According to optB88-vdW, Mg$_{2}$CuScS$_{4}$ (space group I$\bar{4}$2m) has a hole eff. mass (directional harmonic avg.) of 1.947 m_0.

According to DFT (PBEsol), PbZn$_{3}$S$_{4}$ (space group R3m) has a hole eff. mass (directional harmonic avg.) of 0.585 m_0.

According to DFT (r2SCAN), ordered Ba$_{0.75}$Sr$_{0.25}$NiO$_{2}$ (space group Imm2) (+0.5% axial strain in the [001] direction) (remark: doubtful) has a hole eff. mass (directional harmonic avg.) of 1.303 m_0.

At the rVV10 level, Mo$_{3}$Se$_{2}$S$_{2}$Te$_{2}$ (space group Cm) shows a hole eff. mass (directional harmonic avg.) of 1.019 m_0.

According to DFT (LDA), C2F3N (space group P21/c) (at 1.5 GPa) (remark: doubtful) has a hole eff. mass (directional harmonic avg.) of 5.385 m_0.

At the DFT (PBEsol) level, LaAlP2O6 (space group R-3m) (at 5 GPa) (remark: doubtful) shows a hole eff. mass (directional harmonic avg.) of 1.819 m_0.

At the DFT (PBEsol) level, GeO$_{2}$ (space group P2$_{1}$/c) (remark: doubtful) shows a hole eff. mass (directional harmonic avg.) of 6.965 m_0.

According to rVV10, fcc Ar (remark: doubtful) has a hole eff. mass (directional harmonic avg.) of 2.268 m_0.

According to DFT (r2SCAN), LaTiNO2 (space group I212121) (+3% biaxial strain in the (001) plane) has a hole eff. mass (directional harmonic avg.) of 1.053 m_0, an elastic strain energy of 25.47 meV/atom and an average of the two in-plane principal stresses (tension taken as positive) of 10.84 GPa.

At the DFT (PBEsol) level, Hf2SnGeO8 (space group Cmmm) shows a hole eff. mass (directional harmonic avg.) of 1.721 m_0, a Voigt–Reuss–Hill shear modulus of 106.1 GPa, a VRH Young's modulus of 273.6 GPa, an isotropic Poisson ratio (VRH) of 0.290 and a polycrystalline longitudinal elastic wave velocity v$_{l}$ of 6.660 km/s.

At the r²SCAN+D3(BJ) level, C$_{4}$H$_{10}$N$_{2}$O$_{2}$ (space group Pnma) (under biaxial strain of +1.6% in the (100) plane, other dimensions fixed) shows a hole eff. mass (directional harmonic avg.) of 3.346 m_0.

At the DFT (LDA) level, AlPSiS (space group P3m1) shows a hole eff. mass (directional harmonic avg.) of 0.439 m_0, a Voigt–Reuss–Hill shear modulus of 22.82 GPa, a VRH Young's modulus of 56.85 GPa, an elastic constant C$_{11}$ of 141.8 GPa and an elastic constant C$_{12}$ of 30.33 GPa.

According to TASK, Ba3GeS4 (space group P4/mmm) has a hole eff. mass (directional harmonic avg.) of 0.369 m_0 and a 50th-percentile optical transition energy of 5.038 eV.

According to DFT (r2SCAN), BaGe$_{3}$Te$_{4}$ (space group Pm) (+1.5% biaxial strain parallel to (100)) has a hole eff. mass (directional harmonic avg.) of 0.424 m_0, an elastic strain energy of 1.809 meV/atom and an average of the two in-plane principal stresses (tension taken as positive) of 0.637 GPa.

According to OFR2, InSbSSe$_{2}$ (space group P3m1) (+1% [11$\bar{2}$0] uniaxial strain, lateral dimensions fixed) has a hole eff. mass (directional harmonic avg.) of 0.559 m_0 and a 50th-percentile optical transition energy of 3.119 eV.

According to hybrid DFT (HSE06), CaTiF$_{6}$ (space group Fm$\bar{3}$m) (+2% biaxial strain parallel to (001)) (remark: doubtful) has a hole eff. mass (directional harmonic avg.) of 5.239 m_0.

According to GLLB-SC, MgHg$_{2}$Zn$_{3}$Te$_{6}$ (space group Pmm2) (under 4 GPa) has a hole eff. mass (directional harmonic avg.) of 0.231 m_0.

According to optB88-vdW, post-perovskite MgGeO$_{3}$ (space group Cmcm) (under biaxial strain of +1% in the (001) plane, other dimensions fixed) (remark: doubtful) has a hole eff. mass (directional harmonic avg.) of 1.701 m_0.

At the AM05 level, MgMnSe2 (space group P-4m2) shows a hole eff. mass (directional harmonic avg.) of 0.413 m_0 and a maximum atom-resolved spin moment of 4.457 Bohr magnetons.

According to PBEsol+D3, SrSiCl6 (space group Fm-3m) (remark: doubtful) has a hole eff. mass (directional harmonic avg.) of 2.210 m_0.

According to DFT (PBEsol), NaFeAlH6 (space group P312) (+1.5% biaxial strain in the (0001) plane, other dimensions held) (remark: doubtful) has a hole eff. mass (directional harmonic avg.) of 7.648 m_0.

At the MGGAC level, In$_{3}$AsS$_{3}$ (space group Cm) (remark: doubtful) shows a hole eff. mass (directional harmonic avg.) of 0.830 m_0.

According to MS-B86bl, ZnTiBr$_{6}$ (space group R$\bar{3}$) has a hole eff. mass (directional harmonic avg.) of 0.712 m_0.

At the r²SCAN+D3(BJ) level, LiO$_{2}$Br (space group Cmcm) (remark: doubtful) shows a hole eff. mass (directional harmonic avg.) of 3.108 m_0.

According to r²SCAN+rVV10, ordered HfPtS$_{1.5}$Se$_{2.5}$ (space group Pm) has a hole eff. mass (directional harmonic avg.) of 0.942 m_0 and a 50th-percentile optical transition energy of 2.987 eV.

At the rev-vdW-DF2 level, As4SeO7 (space group P-1) shows a hole eff. mass (directional harmonic avg.) of 1.743 m_0.

At the AM05 level, LiNbO3-type MgTiO$_{3}$ shows a hole eff. mass (directional harmonic avg.) of 1.913 m_0.

At the TM level, C$_{26}$H$_{18}$N$_{4}$Ni (space group Cmc2$_{1}$) (under 3 GPa) shows a hole eff. mass (directional harmonic avg.) of 2.415 m_0.

At the DFT (r2SCAN) level, K$_{3}$In$_{2}$Br$_{5}$ (space group I4/mmm) (-1.2% biaxial strain parallel to (100)) (remark: doubtful) shows a hole eff. mass (directional harmonic avg.) of 0.449 m_0.

At the vdW-DF2 level, Si$_{2}$HCl$_{5}$ (space group P2$_{1}$/c) (under 0.5 GPa) shows a hole eff. mass (directional harmonic avg.) of 2.574 m_0.

At the r²SCAN+D3(BJ) level, ordered In$_{0.375}$Ga$_{0.625}$Se$_{0.625}$S$_{0.375}$ (space group P3m1) (-1.5% biaxial strain parallel to (0001)) shows a hole eff. mass (directional harmonic avg.) of 0.432 m_0, an elastic strain energy of 4.388 meV/atom and an average of the two in-plane principal stresses (tension taken as positive) of -1.818 GPa.

In the lab, unstrained GeS (orthorhombic layered, Pnma) shows a hole mass of 2.44 m_e (along c, 77 K, ARPES). At the r²SCAN+rVV10 level, orthorhombic GeS (+3.6% [100]/[010] shear strain) shows a hole eff. mass (directional harmonic avg.) of 0.992 m_0, an elastic strain energy of 2.031 meV/atom and a shear stress τ of 0.842 GPa.